{"formula": "Ti₅Ni₇", "sg": "P-3m1", "xc": "GGA-PBEsol", "elastic constant C33 [GPa]": 314.1, "elastic constant C44 [GPa]": 55.45, "Poisson's ratio (Hill average)": 0.316, "longitudinal speed of sound in a polycrystal [km/s]": 6.415, "transverse speed of sound in a polycrystal [km/s]": 3.325, "elastic Debye temperature [K]": 476.6}
{"formula": "Ti₃AgS₆", "sg": "P-31c", "case": "P_S center, 1 out of 24", "xc": "PET-OMat-S (machine-learned potential)", "substitution energy [eV]": 1.42}
{"formula": "Mg₃PdGa₂Al₃", "sg": "P31m", "case": "V_Mg⁰ center, 27-atom cell, chemical potentials of the pure elements", "xc": "WC", "remark": "doubtful: it includes the strain energy of another functional's geometry", "formation energy [eV]": 1.49}
{"formula": "trirutile zinc tantalate", "xc": "GGA-PBEsol", "elastic constant C13 [GPa]": 152.6, "elastic constant C33 [GPa]": 382.7, "elastic constant C44 [GPa]": 79.39, "Poisson's ratio (Hill average)": 0.315, "longitudinal speed of sound in a polycrystal [km/s]": 6.120, "transverse speed of sound in a polycrystal [km/s]": 3.182}
{"formula": "CaPb₂Br₆", "case": "nanosheet", "xc": "DFT-LDA", "ionization energy [eV]": 7.06}
{"formula": "Nb₂Te", "sg": "C2/m", "case": "(001) face, d_slab = 9.5 Å", "xc": "r2SCAN meta-GGA", "calculated band gap [eV]": 0.00}
{"formula": "RbMnVBr₆", "sg": "P312", "case": "Va_Br⁰ center, 27-atom cell, chemical potentials of the pure elements", "xc": "SevenNet-0 (machine-learned potential)", "formation energy [eV]": 1.33}
{"formula": "HfNi₂Si₂", "sg": "I4/mmm", "xc": "GGA-PBEsol", "calculated band gap [eV]": 0.00}
{"formula": "hexagonal pentatitanium trisilicide", "case": "Ag_Ti center (8-fold site), 1 out of 30", "xc": "HISS", "density of states within about 0.4 eV of the Fermi level [states/eV per atom]": 0.400}
{"formula": "WMo₃S₂Se₆", "sg": "Pm", "case": "V_Se⁰ center (site 1 of 6), 24-atom cell, chemical potentials of the pure elements", "xc": "HSE06 hybrid DFT", "remark": "doubtful: it includes the strain energy of another functional's geometry", "formation energy [eV]": 3.00}
{"formula": "Tl₃SCl", "sg": "C2/m", "case": "Pb_Tl center (next to 3 S), 1 out of 18", "xc": "HSE06 hybrid DFT", "calculated widest gap near the Fermi level [eV]": 0.502, "calculated gap between filled and empty levels [eV]": 0.000}
{"formula": "Sc₂S₂Se", "sg": "Immm", "case": "Br_Se center, 1 out of 7", "xc": "SevenNet-l3i5+D3(BJ) (machine-learned potential)", "substitution energy [eV]": -0.73}
{"formula": "Sr₆InAl", "sg": "I4/mmm", "case": "(100) face, d_slab = 14.3 Å", "xc": "r2SCAN meta-GGA", "surface energy [J/m²]": 0.45}
{"formula": "YScIn₂N₄", "sg": "Cmmm", "case": "V_Y⁰ center, 32-atom cell, chemical potentials of the pure elements", "xc": "DFT-LDA", "remark": "doubtful: it includes the strain energy of another functional's geometry", "formation energy [eV]": 8.98}
{"formula": "Ni₆In₂SnSb", "sg": "P2", "case": "Al_In center (site 2 of 2), 1 out of 6", "xc": "HSE12", "density of states within about 0.4 eV of the Fermi level [states/eV per atom]": 0.340}
{"formula": "CoSO4", "sg": "Pnma", "xc": "r2SCAN+rVV10", "remark": "not the ground state", "calculated widest gap near the Fermi level [eV]": 1.773, "calculated gap between filled and empty levels [eV]": 1.773}
{"formula": "beta-bismuth ferrite", "sg": "Pnma", "xc": "GGA-PBEsol", "remark": "not the ground state; doubtful", "formation energy [eV per atom]": -1.23}
{"formula": "RbNaMg₂Bi₂", "sg": "P4mm", "case": "Li_Mg center, 1 out of 8", "xc": "TPSS", "calculated widest gap near the Fermi level [eV]": 0.244, "calculated gap between filled and empty levels [eV]": 0.000}
{"formula": "Au₂Cu₃InSn₆", "sg": "Cm", "case": "V_Sn⁰ center (next to 4 Au and 2 Cu), 36-atom cell, chemical potentials of the pure elements", "xc": "SevenNet-0 (machine-learned potential)", "formation energy [eV]": 0.56}
{"formula": "ZnInSn", "sg": "F-43m", "xc": "r2SCAN+rVV10", "volume [Å³ per atom]": 23.7}
{"formula": "Ni₄BC", "sg": "I422", "xc": "PET-OMat-S (machine-learned potential)", "energy of mixing from Ni2B and Ni2C in the I4/mcm structure [meV/atom]": 19.14}
{"formula": "L12 titanium trialuminide", "case": "Pb_Al center, 1 out of 24", "xc": "GGA-PBEsol", "remark": "doubtful", "substitution energy [eV]": 1.96}
{"formula": "Cs₆P₂Se₅S", "sg": "Cm", "xc": "WC", "remark": "doubtful: it includes the strain energy of another functional's geometry", "energy of mixing from Cs3PS3 and Cs3PSe3 in the R3m structure [meV/atom]": 1.323}
{"formula": "ScNiAlN", "sg": "P4/nmm", "xc": "PBEsol+DMFT", "largest lasting moment of a d shell in the paramagnet [μB]": 0.067, "largest instantaneous moment of a d shell [μB]": 0.945, "mass enhancement of the quasiparticles": 1.182}
{"formula": "Na₂TlFeO₄", "sg": "P2/m", "case": "Hf_Tl center, 1 out of 4", "xc": "optPBE-vdW", "remark": "doubtful", "net spin moment of the cell [μB]": 0.002, "largest spin moment on one atom [μB]": 3.818}
{"formula": "Mg₂Sc₂Pd", "sg": "I4/mmm", "case": "(110) face, d_slab = 4.6 Å", "xc": "optB88-vdW", "work function [eV]": 2.79}
{"formula": "V₂SnO₆", "sg": "P-31m", "case": "(11-20) face, d_slab = 7.3 Å", "xc": "HSE06 hybrid DFT", "remark": "doubtful: this k-mesh is coarse for a metal", "ionization energy [eV]": 6.99}
{"formula": "Ca3V2O8", "sg": "C2/m", "xc": "HSE06 hybrid DFT", "calculated widest gap near the Fermi level [eV]": 5.067, "calculated gap between filled and empty levels [eV]": 5.067, "measured": "Ca3V2O8 (R3c): band gap 3.55 eV (powder, UV-vis diffuse reflectance)"}
{"formula": "Zn₂Si₂PAs₃", "sg": "C2", "xc": "r2SCAN meta-GGA", "lattice constant a [Å]": 12.11, "lattice constant b [Å]": 5.557, "lattice constant c [Å]": 5.537}
{"formula": "β-silicon nitride", "case": "Cd_Si center, 1 out of 18", "xc": "DFT-LDA", "remark": "doubtful: the moment doesn't fit the electron count, so bands are partly filled on this k-mesh", "calculated widest gap near the Fermi level [eV]": 3.862, "calculated gap between filled and empty levels [eV]": 0.000, "measured": "undoped Si3N4 (amorphous): band gap 5.0 eV (approximate value)"}
{"formula": "Sc₆Sn₂N", "sg": "Fm-3m", "case": "(111) face, d_slab = 20.5 Å", "xc": "HSE06 hybrid DFT", "work function [eV]": 3.84}
{"formula": "SrTi₂Nb₂O₆", "sg": "P4/mmm", "case": "V_O⁰ center (4-fold site), 33-atom cell, chemical potentials of the pure elements", "xc": "vdW-DF2", "remark": "doubtful: it includes the strain energy of another functional's geometry", "formation energy [eV]": 6.00}